Computed values

AsLi2S4Tl (space group I-42m, #121) by MVS => electron band mass 0.88 m_0
SrZn5 (space group P6/mmm, #191) by PET-OMat-S (machine-learned potential) => ΔH_f -0.2 eV/atom
Hf3PtSe6Te2 (space group P2/m, #10) by rVV10 => volume per atom 27 Å³ per atom
Cu3Rh6Si2Sn (space group Immm, #71) by PBEsol => ΔH_f -0.5 eV/atom
AgBTi (space group Cmcm, #63), +2.4% (100) biaxial strain, out-of-plane dimension fixed by PBEsol => lowest Γ-point phonon frequency excluding acoustic modes (imaginary reported as negative) 134.5 cm-1
MoSi (space group P4/nmm) by r2SCAN (remark: without LO-TO splitting) => highest Γ-point phonon frequency 384 cm-1
Hf2Sc9Zr (space group Immm, #71), -2.25% [010] uniaxial strain, lateral dimensions fixed by r2SCAN => mean nearest-neighbour distance 3.182 Å, shortest Hf–neighbor distance in the first coordination shell 3.187 Å, maximum distance from Hf to its first-shell neighbors 3.257 Å
In2Al3P5 (space group I-4m2), at 1 GPa by MACE-MPA-0+D3(BJ) (machine-learned potential) (remark: without LO-TO splitting) => highest Γ-point phonon frequency 447 cm-1
MgAlSiN3 (space group P21) by r2SCAN+rVV10 => ΔH_f -1.5 eV/atom
reidite (O4SiZr) (space group I41/a, #88), under an applied pressure of 5 GPa by r2SCAN => volume per atom 10 Å³ per atom [measured: O4SiZr (I41/a) at ambient pressure: volume = 9.81 Å³/atom (diffraction)]
La2ZnSi (space group Pmc21) by MACE-MPA-0 (machine-learned potential) => incompressibility 46 GPa
O4WY (space group Cmmm, #65) by PBEsol => length of lattice vector a 6.788 Å, b-axis length 6.909 Å, lattice parameter c 3.285 Å, density 7.259 g/cm^3, mean nearest-neighbour distance 1.995 Å
CN3VW3 (space group Amm2, #38) by PBEsol => lowest Γ-point phonon frequency excluding acoustic modes (imaginary reported as negative) 139.7 cm-1, dimensionless electron–phonon coupling λ_el-ph 0.488, electron MFP at 300 K 6.415 nm
HfNi3 (space group Pm-3m, #221) by PET-OMat-S (machine-learned potential) => incompressibility 177 GPa
LuOPZn (space group R-3m, #166) by PBEsol => electron band mass 0.32 m_0
KRbS4Sc2 (space group P-6m2, #187) by RPA@r2SCAN => ΔH_f -2.1 eV/atom